{"compound": "RaCd2P2", "space_group": "P-3m1", "method": "WC", "calculated E_g^dir [eV]": 0.375}
{"compound": "Ge2BiInTe5", "space_group": "Cm", "method": "hybrid DFT (HSE06)", "calculated E_g^dir [eV]": 0.826, "orientationally averaged effective hole mass (harmonic average) [mₑ]": 0.177}
{"compound": "NaTlFe2S4", "space_group": "C2", "method": "hybrid DFT (HSE06)", "calculated E_g^dir [eV]": 2.075, "maximum local spin moment [μ_B]": 3.386}
{"compound": "Sn2PdTeS4Se", "space_group": "P1", "method": "HSE06+D3(BJ)", "calculated E_g^dir [eV]": 1.478}
{"compound": "Pb3CdSn2Te6", "space_group": "Amm2", "method": "HISS", "remark": "doubtful", "calculated E_g^dir [eV]": 1.451}
{"compound": "chalcopyrite CdSnP2", "space_group": "I-42d", "system": "+4.5% shear strain between [110] and [001]", "measured": "unstrained CdSnP2 (chalcopyrite, I-42d): band gap 1.17 eV", "method": "DFT (r2SCAN)", "calculated E_g^dir [eV]": 0.646}
{"compound": "In4GaPAs4", "space_group": "R3m", "system": "(0001)-plane biaxial strain: +4.5%, cell clamped out of plane", "method": "rev-vdW-DF2", "remark": "doubtful: the gap is so narrow that the bands may be crossed or inverted", "calculated E_g^dir [eV]": 0.064}
{"compound": "nitrogen", "space_group": "P6_3/mmc", "measured": "N2 (Pa-3): optical gap 8.5 eV (film, 6 K, VUV absorption)", "method": "r2SCAN+D3(BJ)", "calculated E_g^dir [eV]": 7.471}
{"compound": "aluminum nitride", "space_group": "F-43m", "system": "under an applied pressure of 6 GPa", "measured": "AlN (F-43m): smallest direct gap 5.93 eV (film, spectroscopic ellipsometry)", "method": "DFT (r2SCAN)", "calculated E_g^dir [eV]": 5.152}
{"compound": "calcite-type cadmium carbonate", "system": "under an applied pressure of 6 GPa", "method": "hybrid DFT (HSE06)", "calculated E_g^dir [eV]": 5.556}
{"compound": "BeAg2SiTe4", "space_group": "I-42m", "method": "hybrid DFT (HSE06)", "calculated E_g^dir [eV]": 0.953}
{"compound": "GaAlN2", "space_group": "Pmc2_1", "system": "-1% (001) biaxial strain", "method": "HLE17", "calculated E_g^dir [eV]": 3.635}
{"compound": "LuCuOTe", "space_group": "P4/nmm", "method": "DFT-PBEsol", "calculated E_g^dir [eV]": 1.562}
{"compound": "NaTlSeTe", "space_group": "I2_12_12_1", "method": "MN12-SX", "calculated E_g^dir [eV]": 1.372}
{"compound": "Mg2CdZn3O6", "space_group": "P3m1", "system": "+1.6% (10-10) biaxial strain", "method": "DFT (LDA)", "calculated E_g^dir [eV]": 1.177}
{"compound": "Al3P2As", "space_group": "I-4m2", "system": "+2% (001) biaxial strain", "method": "hybrid DFT (HSE06)", "calculated E_g^dir [eV]": 2.563}
{"compound": "Si3Ge2Sn", "space_group": "I-4m2", "system": "+2.4% [001] uniaxial strain", "method": "B3LYP", "calculated E_g^dir [eV]": 1.403}
{"compound": "hafnium triselenide", "space_group": "P2_1/m", "system": "-1% (001) biaxial strain", "method": "HSE06+D3(BJ)", "remark": "doubtful: the result may have an error that comes from the set-up or the analysis", "calculated E_g^dir [eV]": 0.860, "average in-plane stress (σ_xx + σ_yy)/2 (tensile > 0) [GPa]": -1.513}
{"compound": "In3Ga2P3As2", "space_group": "R3m", "method": "DFT (r2SCAN)", "calculated E_g^dir [eV]": 0.416}
{"compound": "Al8NP7", "space_group": "P-4m2", "system": "under an applied pressure of 3 GPa", "method": "MS1", "calculated E_g^dir [eV]": 1.468}
{"compound": "Al5AsSb4", "space_group": "R3m", "system": "-2.4% biaxial strain in the (0001) plane", "method": "DFT-PBEsol", "calculated E_g^dir [eV]": 0.476}
{"compound": "CdZn3S3Te", "space_group": "P3m1", "system": "+1.5% [1-100] uniaxial strain", "method": "optB88-vdW", "remark": "doubtful: the gap is so narrow that the bands may be crossed or inverted", "calculated E_g^dir [eV]": 0.091}
{"compound": "MgBe2ZnS4", "space_group": "P-42m", "method": "B3PW91", "calculated E_g^dir [eV]": 4.661}
{"compound": "GaAl5As6", "space_group": "C222", "system": "constrained to the GaAl5P6 lattice", "method": "DFT (LDA)", "calculated E_g^dir [eV]": 1.104}
{"compound": "SnZnO2", "space_group": "P6_3mc", "method": "GW (G0W0@HSE06)", "calculated E_g^dir [eV]": 1.984}
{"compound": "Hg2Zn3S5", "space_group": "R3m", "method": "PBE0", "calculated E_g^dir [eV]": 2.240, "Voigt–Reuss–Hill shear modulus [GPa]": 25.56, "isotropic Young's modulus in the Voigt–Reuss–Hill (VRH) scheme [GPa]": 68.10, "elastic stiffness c11 [GPa]": 98.32, "elastic stiffness c12 [GPa]": 50.56, "elastic stiffness c13 [GPa]": 45.73}
{"compound": "HgN2", "space_group": "C2/m", "method": "sX-LDA", "calculated E_g^dir [eV]": 1.443}
{"compound": "Cd4SSe2Te", "space_group": "Pmm2", "method": "DFT (r2SCAN)", "calculated E_g^dir [eV]": 0.927}
{"compound": "SiGe", "space_group": "P3m1", "system": "+3% (0001) biaxial strain", "method": "hybrid DFT (HSE06)", "calculated E_g^dir [eV]": 0.680, "elastic strain energy [meV per atom]": 23.92, "average in-plane stress (σ_xx + σ_yy)/2 (tensile > 0) [GPa]": 5.655}
{"compound": "Pt2SSe", "space_group": "P-4m2", "system": "-2% [110] uniaxial strain", "method": "hybrid DFT (HSE06)", "calculated E_g^dir [eV]": 1.459, "elastic strain energy [meV per atom]": 1.019, "uniaxial tensile stress (negative in compression) [GPa]": -0.788}
{"compound": "cadmium sulfide", "space_group": "P6_3mc", "system": "under an applied pressure of 10 GPa", "measured": "CdS (sphalerite, F-43m) at ambient pressure: band gap 2.4 eV", "method": "WC", "calculated E_g^dir [eV]": 1.476}
{"compound": "InAl3P2As2", "space_group": "Amm2", "system": "+3.6% [100] uniaxial strain", "method": "DFT (LDA)", "calculated E_g^dir [eV]": 1.206}